Simulation summary

| Crystal | Symmetry | Case | Functional | Remark | Result | lab value |
|---|---|---|---|---|---|---|
| LaScO3 | C2/m | - | DFT-PBE | doubtful | harmonic mean of the directional hole effective masses 1.868 mₑ | - |
| PbZnSSe | R3m | - | DFT-PBEsol | - | min. optical phonon freq. at Γ (imag. as negative) 26.75 cm-1; average high-frequency dielectric constant 8.049; directionally averaged long-wavelength refractive index 2.837 | - |
| ScMn2Sb2 | P-3m1 | -2.4% (0001) biaxial strain | DFT-PBEsol | - | calculated Eg 0.00 eV | - |
| ordered MoS0.5Se1.5 | - | isolated sheet, in-plane strain: -1.6%, biaxial | DFT (LDA) | - | harmonic mean of the directional hole effective masses 0.735 mₑ; strain energy 7.635 meV per atom; mean in-plane 2D stress (positive = tensile) -2.637 N/m | - |
| AuIn4 | Ccce | - | MACE-MPA-0 (machine-learned potential) | - | Voigt–Reuss–Hill shear modulus 6.91 GPa; Young's modulus (Voigt–Reuss–Hill average) 19.66 GPa; ν (Hill average) 0.423; polycrystalline longitudinal sound velocity 2.464 km s⁻¹; polycrystalline transverse sound velocity 0.902 km s⁻¹; Debye characteristic temperature from elastic data 103.4 K | - |
| ζ-Fe2N-type W2C | - | +1.6% strain applied along the [001] axis | DFT-PBE | - | mean density of states in a window of roughly ±0.4 eV centred on EF 0.489 states/eV per atom; strain energy 3.654 meV per atom; axial stress under uniaxial loading (tensile positive) 6.072 GPa | - |
| LiAlS2 | R3m | - | PBE+D3(BJ) | - | volume 19.1 A^3/atom | - |
| V3SSe2Te3 | - | sheet, on the lattice of Pt3SSe2Te3 | DFT-PBEsol | - | magnetic moment 0.43 Bohr magnetons per atom | - |
| WSMoO9 | P2/m | - | DFT-PBE | - | volume 13.4 A^3/atom | - |
| Fe2Ni3 | R-3m | +1.5% biaxial strain in the (0001) plane | EAM (force field) | - | strain energy 4.662 meV per atom; ⟨σ∥⟩ (tension positive) 4.267 GPa | - |
| Au7Ag | Pmmm | +1.5% strain applied along the [001] axis | DFT-PBE | - | total density of states (TDOS) at EF 0.293 states/eV per atom | - |
| CrP | P6_3/mmc | - | DFT (LDA) | - | mean density of states in a window of roughly ±0.2 eV centred on EF 0.597 states/eV per atom; mean Fermi velocity ⟨vF⟩ 3.656 10⁵ m/s | - |
| GaS | - | sheet, +1% uniaxial strain in its plane, at right angles to a shortest lattice vector, other dimensions held | DFT-PBE | without LO-TO splitting | top zone-centre optical mode 354 cm-1 | - |
| zinc-blende ZnS | F-43m | -0.5% uniaxial strain along [110] | PET-MAD-S 1.6 (machine-learned potential) | - | volume 19.5 A^3/atom | unstrained ZnS (F-43m): volume 19.84 Å³/atom (diffraction) |
| TaAsO | P21/c | - | MACE-MPA-0 (machine-learned potential) | without LO-TO splitting | top zone-centre optical mode 440 cm-1 | - |
| AgSrAsS3 | Cc | - | DFT-PBE | doubtful | harmonic mean of the directional hole effective masses 2.137 mₑ | - |
| AlGa2BN4 | Pm | - | MACE-MPA-0 (machine-learned potential) | without LO-TO splitting | top zone-centre optical mode 867 cm-1 | - |
| Rb2AuSbI6 | P4/mmm | - | WC | doubtful | mean density of states in a window of roughly ±0.2 eV centred on EF 0.194 states/eV per atom | - |
| K2PbSnBr6 | P4/mmm | under 2 GPa pressure | PBE+D3 | - | electron band mass 0.10 mₑ | - |
| ordered Sn0.5Ge0.5S | - | isolated sheet | DFT (LDA) | - | IP 5.11 eV | - |
| HfTaCSi | R3m | - | SevenNet-0 (machine-learned potential) | - | volume 14.8 A^3/atom | - |
| B2 RuAl | - | -2% (001) biaxial strain | DFT-PBEsol | - | D_calc 8.225 g/cc; mean nearest-neighbour distance 2.562 Å; shortest Al–neighbor distance in the first coordination shell 2.562 Å; longest Al–neighbour distance in the first coordination sphere 2.562 Å; lattice strain perpendicular to the (001) planes 2.084 % | unstrained RuAl (CsCl type (B2), Pm-3m): density 7.87 g/cm³ (theoretical density) |
| ordered NbS1.25Se0.75 | P3m1 | ε_biax = +3% in the (0001) plane, all other strains zero | PBE+D3(BJ) | - | calculated Eg 0.00 eV | - |
| Ni2PCl | P-4m2 | ε_biax = +3% in the (001) plane, all other strains zero | MACE-MPA-0 (machine-learned potential) | - | strain energy 8.958 meV per atom; ⟨σ∥⟩ (tension positive) 2.860 GPa | - |
| Au2P3 | C2/m | uniaxial ε_[010] = +1.6%, ε⊥ = 0 | PET-MAD-S 1.6 (machine-learned potential) | - | strain energy 2.390 meV per atom; axial stress under uniaxial loading (tensile positive) 2.461 GPa | - |
| ZrGeSi2O8 | I-4 | +1.5% (001) biaxial strain | SevenNet-0+D3(BJ) (machine-learned potential) | - | volume 9.4 A^3/atom | - |
| GaP | - | strained +4.5% in shear between [110] and [001] | DFT-PBEsol | - | mean nearest-neighbour distance 2.333 Å; shortest Ga–neighbor distance in the first coordination shell 2.333 Å; longest Ga–neighbour distance in the first coordination sphere 2.376 Å | - |
| NaCrSe2 | R-3m | +3% (0001) biaxial strain | MACE-MPA-0 (machine-learned potential) | - | strain energy 12.76 meV per atom; ⟨σ∥⟩ (tension positive) 3.076 GPa | - |
| HfTi4C2N3 | Imm2 | +1% biaxial strain in the (001) plane | DFT-PBE | - | volume 10.5 A^3/atom | - |
| ordered InP0.5Sb0.5 | P4/mmm | - | WC | - | mean density of states in a window of roughly ±0.2 eV centred on EF 0.570 states/eV per atom; mean Fermi velocity ⟨vF⟩ 7.581 10⁵ m/s | - |
| AgH4SbO4 | P2/m | - | MACE-MPA-0+D3(BJ) (machine-learned potential) | without LO-TO splitting | top zone-centre optical mode 3668 cm-1 | - |
| Li8Ca3Co4 | Fm-3m | - | DFT-PBE | - | magnetic moment 0.28 Bohr magnetons per atom | - |